Computed values

r2SCAN run on YCe₂LaO₆ [P3m1] (remark: the magnetic order is undecided) finished: magnetic moment = 0.00 μB per atom
r2SCAN run on Ni₄Co₂Si₃ [Amm2] finished: formation energy = -0.42 eV per atom
the learned potential PET-OMATPES, at its own relaxed structure and not DFT's run on V₂Ta₄N₉ [P4̄m2] finished: volume in a learned potential, at its own relaxed structure = 9.75 Å³ per atom, formation energy in a learned potential, at its own relaxed structures = -0.974 eV per atom, energy above rivals in a learned potential, at its own relaxed structures = 261 meV per atom
r2SCAN+rVV10 run on (011̄) Cu₇Ge₈Sb₅S₂₄ surface [P1] (remark: may be polar) finished: surface energy = 0.43 J/m²
r2SCAN+rVV10 run on ZrO₇N₂ [Pbcn] finished: formation energy = -1.25 eV per atom
r2SCAN+U+rVV10 run on TiSbO₂ [Cmc2₁] finished: volume = 15.1 Å³ per atom
r2SCAN+rVV10 run on FeY₂S₅ [P2₁/c] finished: volume = 20.2 Å³ per atom
r2SCAN run on Ba2Mn3CuGe4 [P4/nmm] finished: bulk modulus = 60 GPa
r2SCAN run on RuCa₃ [R3̄m] finished: density = 2.57 g/cm³, energy above competing phases = 23 meV/atom, cohesive energy = 3.11 eV/atom, states at Fermi level = 0.49 per eV per atom
r2SCAN run on GeO2 [Pa-3], (201) surface finished: surface energy = 1.12 J/m²
PBE0 run on SiO₂ [I4̄m2] finished: volume = 20.9 Å³ per atom; vs measured: SiO2 (P3221): volume 12.56 Å³/atom (diffraction)
r2SCAN+U run on CoFeO₅P [Pnma] finished: shear modulus = 55 GPa, Young's modulus = 147 GPa
PBEsol+DMFT at 600 K, paramagnetic run on Th₂CrN₄ [I4/mmm], double counting: following, bands: pbesol, kelvin: 600 finished: paramagnet's gap by DMFT = 0.0 eV, mass enhancement by DMFT = 1.52, electronic heat capacity coefficient γ by DMFT, per formula unit = 8.0 mJ/(mol K²), paramagnet's largest lasting local moment along one axis by DMFT = 0.59 μB, largest instantaneous local moment along one axis by DMFT = 1.94 μB
r2SCAN+rVV10 run on CaMg4Te5 [P63/mmc] finished: shear modulus = 26 GPa, Young's modulus = 65 GPa
r2SCAN run on CoVB [Pnma] finished: density = 7.16 g/cm³, energy above competing phases = 103 meV/atom, cohesive energy = 5.70 eV/atom, states at Fermi level = 0.76 per eV per atom
r2SCAN+rVV10 run on (101) In₂GeS surface [I4̄2d] finished: surface energy = 0.74 J/m²
derived from r2SCAN and from AFQMC on cohesion (with the RPA's size correction) run on ScBeON [P3m1] finished: cohesive energy per volume by AFQMC = 0.639 eV/Å³
r2SCAN run on Pd₅Co₃O₈ [R3̄m] finished: formation energy = -0.88 eV per atom
r2SCAN run on MoSr₂O₅ [P2₁2₁2₁] finished: density = 5.26 g/cm³, energy above competing phases = 7 meV/atom, cohesive energy = 5.76 eV/atom
r2SCAN run on Ag₃ZrSi [C2/m] finished: formation energy = -0.26 eV per atom
r2SCAN+rVV10 run on Sn₃Se₅ [C2/m] finished: density = 5.82 g/cm³, energy above competing phases = 17 meV/atom, cohesive energy = 3.42 eV/atom, states at Fermi level = 0.05 per eV per atom
r2SCAN run on RuFeO₄ [Pnc2] finished: largest atomic moment = 3.61 μB, magnetisation = 0.00 T
r2SCAN run on PbSi₆ [R3̄m] finished: density = 4.21 g/cm³, energy above competing phases = 162 meV/atom, cohesive energy = 4.24 eV/atom, states at Fermi level = 0.19 per eV per atom
r2SCAN+rVV10 run on ZrRhTe₄ [P3̄m1] finished: density = 7.12 g/cm³, energy above competing phases = 47 meV/atom, cohesive energy = 4.36 eV/atom, states at Fermi level = 0.57 per eV per atom